Simulation summary

- Ta6O (space group C2/m), at p = 15 GPa: r2SCAN (remark: without LO-TO splitting) maximum zone-center phonon frequency (no LO-TO splitting) 703 cm-1
- W2Nb5 (space group R-3m), lattice fixed to that of Ta2Nb5: PBEsol (remark: without LO-TO splitting) maximum zone-center phonon frequency (no LO-TO splitting) 226 cm-1
- SrCaO2 (space group R-3m), -1.5% (11-20) biaxial strain: r2SCAN (remark: without LO-TO splitting) maximum zone-center phonon frequency (no LO-TO splitting) 467 cm-1
- Rb5AuI4 (space group I4/mmm), +1% (001) biaxial strain: r2SCAN (remark: without LO-TO splitting) maximum zone-center phonon frequency (no LO-TO splitting) 92 cm-1
- MgAg2SiS4 (space group P-42m): PBEsol (remark: without LO-TO splitting) maximum zone-center phonon frequency (no LO-TO splitting) 487 cm-1
- RbSrH2F (space group P4/mmm), lattice fixed to that of RbCaH2F: r2SCAN (remark: without LO-TO splitting) maximum zone-center phonon frequency (no LO-TO splitting) 1432 cm-1
- C49 zirconium disilicide, -2% (001) biaxial strain: PBEsol (remark: without LO-TO splitting) maximum zone-center phonon frequency (no LO-TO splitting) 449 cm-1
- CsO3Cl (space group R3m): r2SCAN (remark: without LO-TO splitting) maximum zone-center phonon frequency (no LO-TO splitting) 915 cm-1
- Hf2Pd3Ag (space group P4mm), +1% uniaxial strain along [001], other dimensions held: r2SCAN (remark: without LO-TO splitting) maximum zone-center phonon frequency (no LO-TO splitting) 180 cm-1
- cesium sodium indium chloride (Cs2NaInCl6) (space group Fm-3m): HSE06 (remark: without LO-TO splitting) maximum zone-center phonon frequency (no LO-TO splitting) 284 cm-1; vs experimental value: highest zone-centre phonon = 294.6 cm⁻¹ (single crystal, Raman spectroscopy)
- Ba2InPO6 (space group Fm-3m), +0.75% (001) biaxial strain: r2SCAN (remark: without LO-TO splitting) maximum zone-center phonon frequency (no LO-TO splitting) 733 cm-1
- CuSc2O (space group R3m), +1.5% (0001) biaxial strain: SevenNet-0 (machine-learned potential) (remark: without LO-TO splitting) maximum zone-center phonon frequency (no LO-TO splitting) 349 cm-1
- Zn4S3Se (space group Pmm2): Stillinger-Weber (force field) (remark: without LO-TO splitting) maximum zone-center phonon frequency (no LO-TO splitting) 461 cm-1
- HfTi2S6 (space group P-31m), under biaxial strain of -1.5% in the (0001) plane, other dimensions fixed: r2SCAN+D3(BJ) (remark: without LO-TO splitting) maximum zone-center phonon frequency (no LO-TO splitting) 371 cm-1
- HfZrS2Te2 (space group P-3m1), +0.5% biaxial strain in the (0001) plane: rVV10 (remark: without LO-TO splitting) maximum zone-center phonon frequency (no LO-TO splitting) 292 cm-1
- Sr2SCl2 (space group P-3m1): PET-OMAD-S+D3(BJ) (machine-learned potential) (remark: without LO-TO splitting) maximum zone-center phonon frequency (no LO-TO splitting) 226 cm-1